alpha-manganese telluride; r²SCAN+rVV10; largest atomic magnetic moment 4.36 μB; net magnetization 0.00 T; min(E_non-FM) − EFM -161 meV per magnetic atom; vs measured: ordered moment = 5 μB (NiAs type, for Mn)
Li5(O2)6 [P2/m]; r2SCAN (remark: the magnetic order is undecided); largest atomic magnetic moment 0.45 μB; net magnetization 0.48 T; absolute spin polarisation at the Fermi level 100 %; min(E_non-FM) − EFM 10 meV per magnetic atom
As1 In1 Mn1 O5 [#1]; r²SCAN+U+rVV10; largest atomic magnetic moment 4.19 μB; net magnetization 0.00 T; min(E_non-FM) − EFM -13 meV per magnetic atom
I6 Mn2 V1 [#58]; r²SCAN+U+rVV10; largest atomic magnetic moment 4.62 μB; net magnetization 0.00 T; min(E_non-FM) − EFM -9 meV per magnetic atom
Se1 Y1 Zr2 [#129]; r2SCAN; largest atomic magnetic moment 0.46 μB; net magnetization 0.00 T; absolute spin polarisation at the Fermi level 0.00 %; min(E_non-FM) − EFM -15 meV per magnetic atom
Mo4 O11 P2 [#2]; r²SCAN+U; largest atomic magnetic moment 1.74 μB; net magnetization 0.00 T
Cu3 O5 Zr1 [#2]; r2SCAN; largest atomic magnetic moment 0.63 μB; net magnetization 0.00 T; min(E_non-FM) − EFM -55 meV per magnetic atom
Mn1 Sb3 Ti2 [#194]; r2SCAN; largest atomic magnetic moment 3.96 μB; net magnetization 0.35 T; absolute spin polarisation at the Fermi level 6 %; min(E_non-FM) − EFM 32 meV per magnetic atom
CaTi2O4 [Pnma]; r²SCAN+U; largest atomic magnetic moment 0.66 μB; net magnetization 0.00 T; min(E_non-FM) − EFM -51 meV per magnetic atom
Be1 F6 Mn1 [#9]; r²SCAN+U (remark: the magnetic order is undecided); largest atomic magnetic moment 2.39 μB; net magnetization 0.39 T; min(E_non-FM) − EFM 0.0 meV per magnetic atom
Ir1 La2 Mn1 N4 [#65]; r2SCAN; largest atomic magnetic moment 2.79 μB; net magnetization 0.00 T; absolute spin polarisation at the Fermi level 0.00 %; min(E_non-FM) − EFM -120 meV per magnetic atom
MnFeGa2Rh4O12 [P-6m2]; r²SCAN+U; largest atomic magnetic moment 3.70 μB; net magnetization 0.00 T; min(E_non-FM) − EFM -168 meV per magnetic atom
Ag1 Fe5 Se2 [#99]; r²SCAN+rVV10; largest atomic magnetic moment 3.09 μB; net magnetization 0.84 T; absolute spin polarisation at the Fermi level 45 %; min(E_non-FM) − EFM -32 meV per magnetic atom
Mn5 O8 [#148]; HSE06; largest atomic magnetic moment 3.23 μB; net magnetization 0.26 T; min(E_non-FM) − EFM -5 meV per magnetic atom; vs measured: Mn5 O8 (C2/m): ordered moment = 2.4 μB (for Mn, 9 K, neutron powder diffraction)
Co1 Fe2 Pd1 [#225]; r2SCAN; largest atomic magnetic moment 3.24 μB; net magnetization 1.95 T; absolute spin polarisation at the Fermi level 79 %; min(E_non-FM) − EFM 145.1 meV per magnetic atom
Cu1 Fe5 N4 [#36]; r2SCAN; largest atomic magnetic moment 3.12 μB; net magnetization 0.00 T; absolute spin polarisation at the Fermi level 0.00 %
AuIrO4 [P21/c]; r2SCAN (remark: the magnetic order is undecided); largest atomic magnetic moment 0.18 μB; net magnetization 0.09 T; absolute spin polarisation at the Fermi level 55 %; min(E_non-FM) − EFM 0.0 meV per magnetic atom
Pd4 Sb4 Ti1 Y3 [#215]; r2SCAN (remark: the magnetic order is undecided); largest atomic magnetic moment 0.77 μB; net magnetization 0.00 T; absolute spin polarisation at the Fermi level 0.00 %; min(E_non-FM) − EFM -3 meV per magnetic atom
Bi2 Ir1 Te6 V1 [#143]; r²SCAN+rVV10 (remark: the magnetic order is undecided); largest atomic magnetic moment 2.72 μB; net magnetization 0.02 T; absolute spin polarisation at the Fermi level 15 %; min(E_non-FM) − EFM 0.0 meV per magnetic atom
wolframite nickel tungstate; r²SCAN+U; largest atomic magnetic moment 1.70 μB; net magnetization 0.00 T; min(E_non-FM) − EFM -8 meV per magnetic atom; vs measured: ordered moment = 2.25 μB (single crystal, for Ni, single-crystal neutron diffraction)
Ca3 Mo1 O5 [#9]; r2SCAN (remark: the magnetic order is undecided); largest atomic magnetic moment 1.08 μB; net magnetization 0.20 T; min(E_non-FM) − EFM 0.0 meV per magnetic atom
Fe1 Hf2 Nb1 [#156]; r2SCAN (remark: the magnetic order is undecided); largest atomic magnetic moment 2.49 μB; net magnetization 0.28 T; absolute spin polarisation at the Fermi level 1 %; min(E_non-FM) − EFM 0.0 meV per magnetic atom
Co1 Cu1 Ni2 [#123]; r2SCAN; largest atomic magnetic moment 2.08 μB; net magnetization 0.87 T; absolute spin polarisation at the Fermi level 61 %; min(E_non-FM) − EFM 54 meV per magnetic atom
Fe3 Li1 O9 Pt2 [#193]; r²SCAN+U; largest atomic magnetic moment 3.78 μB; net magnetization 0.36 T; min(E_non-FM) − EFM -252 meV per magnetic atom
Ge1 O4 Re1 [#65]; r2SCAN; largest atomic magnetic moment 1.26 μB; net magnetization 0.00 T; min(E_non-FM) − EFM -161 meV per magnetic atom
chromium vanadate [#35]; r²SCAN+U; largest atomic magnetic moment 2.32 μB; net magnetization 0.00 T; min(E_non-FM) − EFM -11.5 meV per magnetic atom; vs measured: CrVO4 (Cmcm): ordered moment = 2.1 μB (for Cr, 4.2 K)
Ge4 Hf1 Mn1 Ni1 Zn2 [#38]; r2SCAN (remark: the magnetic order is undecided); largest atomic magnetic moment 3.91 μB; net magnetization 0.12 T; absolute spin polarisation at the Fermi level 2 %; min(E_non-FM) − EFM -11 meV per magnetic atom
TiVO4 [P2/m]; r²SCAN+U (remark: the magnetic order is undecided); largest atomic magnetic moment 0.78 μB; net magnetization 0.17 T
Ca3NbO5 [P21/c]; r2SCAN; largest atomic magnetic moment 0.40 μB; net magnetization 0.10 T
Co2 Fe1 O6 Os1 [#146]; r²SCAN+U; largest atomic magnetic moment 3.86 μB; net magnetization 0.22 T
Ba3 N4 Sn3 [#14]; r2SCAN; largest atomic magnetic moment 0.22 μB; net magnetization 0.00 T; absolute spin polarisation at the Fermi level 0.00 %
B4 Cr2 V1 [#71]; r2SCAN; largest atomic magnetic moment 1.23 μB; net magnetization 0.00 T; absolute spin polarisation at the Fermi level 0.00 %; min(E_non-FM) − EFM -40.6 meV per magnetic atom